Al2AsSb (P3m1), -1% biaxial strain in the (0001) plane by MS2 => computed smallest direct gap 0.939 eV
Ge<sub>9</sub>Si<sub>7</sub> (P3m1) by HSE06@PBE (remark: doubtful: the step to a band edge, which was taken from another method's bands, may not hold here) => computed smallest direct gap 0.937 eV
2H β-gallium selenide, -2.4% biaxial strain in the (0001) plane by PBE+D3(BJ) => computed smallest direct gap 1.414 eV [experiment: unstrained GaSe (P63/mmc): smallest direct gap = 1.97 eV (powder, diffuse reflectance)]
HfAl<sub>2</sub>SrO<sub>6</sub> (R32), on the lattice of BaAl2HfO6 by GGA-PBEsol => computed smallest direct gap 3.378 eV
ZnPbTe<sub>2</sub> (P6<sub>3</sub>mc) by HSE06@PBE => computed smallest direct gap 1.626 eV
ZrCl<sub>4</sub> (zirconium tetrachloride) (P2/c), -1% uniaxial strain along [100] by optB88-vdW => computed smallest direct gap 3.323 eV
Ge2Sc2S5 (P-3m1) by rev-vdW-DF2 => computed smallest direct gap 0.944 eV
Ti2N2O (Cc) by GGA-PBEsol => computed smallest direct gap 1.427 eV
ferroelectric LiNbO3 (R3c) by GGA-PBEsol => computed smallest direct gap 3.510 eV [experiment: smallest direct gap = 3.8 eV (single crystal, optical absorption)]
Ag<sub>2</sub>H<sub>2</sub>OSe (Pm), +1.5% shear strain between [010] and [100] by HSE06+D3(BJ) (remark: doubtful: the step to a band edge, which was taken from another method's bands, may not hold here) => computed smallest direct gap 0.556 eV
Zr<sub>2</sub>LaKO<sub>6</sub> (I-42m), +2.4% biaxial strain in the (001) plane, other dimensions held by HSE06@PBE => computed smallest direct gap 5.365 eV
MgZnO2 (Pmc21), +2% uniaxial strain along [100] by r²SCAN+D3(BJ) => computed smallest direct gap 2.694 eV [experiment: MgZnO2 (alloy, P63mc): band gap = 4.5 eV (film)]